formula; space group; case; functional; incompressibility [GPa]; lab value
orthorhombic perovskite MgTiO3; Pnma; -; SG4; 193; MgTiO3 (R-3): bulk modulus = 161 GPa (single crystal, high-pressure single-crystal X-ray diffraction)
IrCu₃Nb₂; No. 194; -; MACE-MPA-0 (machine-learned potential); 197; -
HfAgScSe₄; No. 74; -; PET-OMat-S (machine-learned potential); 60; -
TiGeO4; I-4m2; -; rigid-ion Morse (force field); 213; -
Mg₂BaP₂O₈; No. 147; -; SevenNet-0 (machine-learned potential); 65; -
Ba2Au3Sn4As; P-4m2; -; r2SCAN; 62; -
Mn₅Hf₄Y; No. 123; -; PET-OMat-S (machine-learned potential); 92; -
Al₄Cu₄La₃; No. 217; -; SevenNet-l3i5 (machine-learned potential); 71; -
Ag₂Sb₂MnSe₆; No. 5; ordered C2 structure with 44% unlike-atom pairs; MACE-MPA-0 (machine-learned potential); 37; -
Rb3MnH6; Fm-3m; -; PET-OMat-S (machine-learned potential); 21; -
Nb5MoCo4; P4/mmm; -; MACE-MPA-0 (machine-learned potential); 201; -
Co4NiCu; P-6; -; PBEsol; 226; -